Formula  Space group  Functional  Atomic volume [Å^3/atom]  experiment
Mn2Fe2PdNi  P2/m  HSE06  14.1  -
rhombohedral LaGaO3  R-3c  PET-OMat-S (machine-learned potential)  12.2  volume 11.91 Å³/atom (diffraction)
Mo6As5P  P-62m  WC  15.7  -
CdHgSe4Zn2  Cm  r2SCAN  25.8  -